Comparing methods with experiment: lattice constant c

NiAs-type MnSb. In the lab it is 5.796 Å (NiAs type), 5.78 Å (NiAs type, composition may deviate from nominal) and 5.784 Å (NiAs type). Calculations give 5.806 Å with r2SCAN meta-GGA and 5.596 Å with DFT (PBE).

BaGe4O9 (P321). In the lab it is 4.74 Å (X-ray powder diffraction). Calculations give 4.755 Å with r2SCAN meta-GGA.

TbTiSi (P4/nmm). Measurements give 7.574 Å (diffraction) and 7.579 Å (powder X-ray diffraction). Calculations give 7.465 Å with DFT (PBEsol).

Rb2CrCl4 (I4/mmm). Measurements give 15.769 Å (diffraction). Calculations give 15.92 Å with r2SCAN meta-GGA.

K3SbSe4 (R3c). In the lab it is 13.596 Å (diffraction). Calculations give 13.32 Å with DFT (PBEsol), 13.45 Å with r2SCAN meta-GGA and 13.62 Å with DFT (PBE).

36H-SiC. Measurements give 90.65 Å (diffraction). Calculations give 90.47 Å with HSE06 hybrid DFT and 90.64 Å with DFT (PBEsol).

Sr2GaNbO6 (I4/m). Measurements give 7.896 Å (X-ray powder diffraction). Calculations give 7.911 Å with HSE06 hybrid DFT, 7.924 Å with DFT (PBEsol) and 7.928 Å with r2SCAN meta-GGA.

AgTe3 (R3m). In the lab it is 5.272 Å (diffraction). Calculations give 22.35 Å with DFT (PBEsol).